Calculated properties

Q: What does LDA give for Ba2ZrGeO6 (space group No. 38)?
A: The hole mass (harmonic mean over directions) is 1.415 m_e.

Q: What does PBEsol give for K3InCl6 (space group No. 225) (P = 4.5 GPa) (remark: doubtful)?
A: The hole mass (harmonic mean over directions) is 1.621 m_e.

Task: estimate the PBE result for HfZrSiGeO8 (space group I-4m2) (+2.4% biaxial strain in the (001) plane).
Answer: hole mass (harmonic mean over directions) 2.515 m_e, energy relative to the unstrained cell 12.59 meV/atom and mean in-plane stress, positive in tension 7.062 GPa

Q: What does PBEsol give for a two-dimensional (2D) nanosheet of ordered SnS0.5Se0.5 (using the Ge2SSe cell parameters)?
A: The hole mass (harmonic mean over directions) is 0.173 m_e.

Task: estimate the WC result for cubic SrSnO3 (space group Pm-3m) (at 8 GPa) (remark: doubtful).
Answer: hole mass (harmonic mean over directions) 0.972 m_e

Task: estimate the PW91 result for Li3SrGaTe4 (space group No. 215).
Answer: hole mass (harmonic mean over directions) 0.889 m_e

Task: estimate the r²SCAN+D3(BJ) result for P4S5 (space group P21/m) (+1.5% uniaxial strain along [001]) (remark: doubtful).
Answer: hole mass (harmonic mean over directions) 1.861 m_e

Task: estimate the PBE result for La2HfN2S2 (space group No. 187) (remark: doubtful: the gap is so narrow that the bands may be inverted).
Answer: hole mass (harmonic mean over directions) 0.183 m_e

Q: What does PBE give for HfGePbO6 (space group No. 3) (remark: doubtful)?
A: The hole mass (harmonic mean over directions) is 4.125 m_e.

Experiment gives InP (P63mc) a hole mass of 0.25 m_e (nanostructure, in the basal plane, magneto-photoluminescence up to 29 T).
Q: What does PBEsol give for wurtzite InP (space group P63mc) (-1% biaxial strain in the (11-20) plane)?
A: The hole mass (harmonic mean over directions) is 0.152 m_e, the energy relative to the unstrained cell is 2.163 meV/atom and the mean in-plane stress, positive in tension is -1.267 GPa.

Task: estimate the PBEsol result for ordered Cd0.5Zn0.5S0.2Te0.8 (space group No. 8) ((100) biaxial strain, ε = +1%).
Answer: hole mass (harmonic mean over directions) 0.173 m_e, energy relative to the unstrained cell 1.549 meV/atom and mean in-plane stress, positive in tension 0.844 GPa

Q: What does LDA give for ordered Na0.5Li0.5TaSe3 (space group No. 146)?
A: The hole mass (harmonic mean over directions) is 0.333 m_e.

Q: What does PBE give for SnGe5Se2Te4 (space group No. 8) (ε_[001] = +1%, uniaxial)?
A: The hole mass (harmonic mean over directions) is 0.225 m_e, the energy relative to the unstrained cell is 0.537 meV/atom and the uniaxial stress, positive in tension is 0.683 GPa.

Q: What does revPBE give for InGa4AlN6 (space group No. 156)?
A: The hole mass (harmonic mean over directions) is 0.633 m_e.

Q: What does PBEsol give for SrC2N2S2 (space group No. 15) (remark: doubtful)?
A: The hole mass (harmonic mean over directions) is 1.521 m_e.

Task: estimate the PBE result for ordered Mg0.125Zn0.875O (space group No. 6) (+1.6% biaxial strain in (010), no Poisson relaxation).
Answer: hole mass (harmonic mean over directions) 0.503 m_e, energy relative to the unstrained cell 5.007 meV/atom and mean in-plane stress, positive in tension 4.236 GPa